DFT results

LDA gives rhombohedral calcium nitride chloride in #166 (constrained to the Sr₂NCl lattice) a calculated smallest direct gap of 2.113 eV.

PBE0 gives cubic boron phosphide (-3% biaxial strain parallel to (001)) a calculated smallest direct gap of 4.951 eV. As measured, BP (F-43m) has a smallest direct gap of 4.25 eV (film, photo- and electroreflectance).

HSE gives cubic K3Sb in Fm-3m a calculated smallest direct gap of 1.361 eV. Experimentally, it has a band gap of 1.4 eV (cubic, p-type).

TASK predicts that zinc-blende AlAs in F-43m (-3% uniaxial strain along [111]) has a calculated smallest direct gap of 3.540 eV. In experiments on unstrained AlAs (F-43m), the smallest direct gap is 3.13 eV (Γ point).

GGA-PBEsol gives zincblende gallium arsenide (-4.5% biaxial strain parallel to (111)) a calculated smallest direct gap of 0.484 eV. In experiments on unstrained GaAs (zincblende, F-43m), the band gap is 1.43 eV.

HSE predicts that trigonal ordered Cd₀.₅Hg₀.₅S in #156 has a calculated smallest direct gap of 0.885 eV.

HSE predicts that ScAlN2 in R-3m (+1.6% biaxial strain in the (0001) plane) has a calculated smallest direct gap of 3.912 eV.

GW (G0W0 from PBE) predicts that antifluorite K2Se in Fm-3m has a calculated smallest direct gap of 3.945 eV.

GW (G0W0 from PBE) predicts that hexagonal diamond Si in P63/mmc (+1.5% uniaxial strain along [11-20], other dimensions held) has a calculated smallest direct gap of 1.458 eV. Experimentally, unstrained Si (Fd-3m) has a smallest direct gap of 3.5 eV (298 K, at zone centre).

r²SCAN+rVV10 gives B3 zinc oxide (+2.25% equibiaxial strain in (001), other strain components zero) a calculated smallest direct gap of 0.974 eV. Measurements on unstrained ZnO (zinc blende, F-43m) find a band gap of 3.27 eV.

PBE0 predicts that zinc-blende AlP in F-43m (at 1.5 GPa) has a calculated smallest direct gap of 5.061 eV. When AlP (F-43m) at ambient pressure is measured, the smallest direct gap is 3.62 eV (experimental value from Madelung's handbook).

GW (G0W0 from PBEsol) gives cubic cuprous oxide in #224 (uniaxially strained by +1.5% along [001], zero transverse strain) a calculated smallest direct gap of 1.314 eV. In the lab, unstrained Cu2O (Pn-3m) shows a band gap of 2.17 eV (300 K, direct).

GGA-PBEsol predicts that cubic sodium hexafluoroantimonate in #225 (at p = 10 GPa) has a calculated smallest direct gap of 5.491 eV.

HSE03 predicts that zincblende indium phosphide in #216 has a calculated smallest direct gap of 1.283 eV. Experimentally, it has a band gap of 1.41 eV (direct).

HSE06@PBE gives 2H-tin disulfide (uniaxially strained by -2.25% along [11̄00], zero transverse strain) a calculated smallest direct gap of 2.699 eV. When unstrained SnS2 (P-3m1) is measured, the smallest direct gap is 2.88 eV (optical measurement).

HSE predicts that calcite-type cadmium carbonate has a calculated smallest direct gap of 5.606 eV.